Calculated properties

With GFN1-xTB (tight binding), we obtain for ordered AlSb₀.₂₅As₀.₇₅ (space group P3m1, trigonal) an average volume per atom of 23 Å^3/atom.
With PBEsol, we obtain for TaAgO₃ (space group R3̄c, rhombohedral) an average volume per atom of 12 Å^3/atom. In the lab, TaAgO3 (R3c) shows a volume of 12.10 Å³/atom (diffraction).